DFT results

CrO8RbSi3 (#2) / r2SCAN / magnetic moment per atom: 0.2 Bohr magnetons per atom
Al2GaN2P (#4), [100] axis strained uniaxially by +1% / HSE06@PBE / theoretical band gap: 3.6 eV
titanium orthosilicate (#65), -0.8% biaxial strain parallel to (010) / PET-OMat-S (machine-learned potential) / strain energy: 2.815 meV per atom / half-trace of the in-plane stress tensor (compression negative): -6.126 GPa
rutile FeF2 (P42/mnm), +2% uniaxial strain along [100], other dimensions held / PBE / magnetic moment per atom: 0.0 Bohr magnetons per atom [measured: FeF2 (amorphous): saturation moment per atom 1.3 μB (film, approximate; saturated at high field, below 21 K, magnetization)]
ordered Zr0.5Hf0.5O2 (#30) / PBEsol (remark: doubtful) / ΔHf: -3.6 eV atom⁻¹
CdI2, sheet / PBEsol / EA: 3.8 eV
ordered WS1.5Se0.5, two-dimensional crystal / r2SCAN (remark: doubtful: it includes the strain energy of another functional's geometry) / ΔHf: -0.8 eV atom⁻¹
ordered Hf0.5Zr0.5NbO4 (#12) / PBE (remark: doubtful) / DOS within ~0.4 eV of EF: 0.477 states/eV per atom
ordered Hf0.25Zr0.5Ti0.25O2 (#6), +3% biaxial (001) strain at constant perpendicular cell length / r2SCAN / theoretical band gap: 3.6 eV
ordered PtGe0.375Si0.625 (#6), +0.5% biaxial strain parallel to (001) / PBEsol / average volume per atom: 15 Å3/atom
M'-YTaO4 (P2/c) / r2SCAN / theoretical band gap: 4.5 eV [measured: optical gap 5.1 eV (at an unstated temperature, from absorption and luminescence, on a powder)]
ordered CuAl0.5Ga0.5S2 (#82), -3% biaxial strain parallel to (001) / PET-OMAD-S (machine-learned potential) / strain energy: 9.519 meV per atom / half-trace of the in-plane stress tensor (compression negative): -2.855 GPa
ordered GaAl0.5In0.5O3 (#8) / r2SCAN / average volume per atom: 11 Å3/atom
ordered WS1.25Te0.75 (#6) / LDA / theoretical band gap: 0.3 eV
GeSi2O6 (C222) / PBE+D3(BJ) / average volume per atom: 15 Å3/atom
CoO2Zn (#156), -3% biaxial strain parallel to (0001) / PW91 (remark: not the ground state) / mean Fermi speed: 1.123 10⁵ m/s / electron spin polarization in an energy window around EF: -40.45 % / largest local magnetic moment (spin contribution): 2.342 Bohr magnetons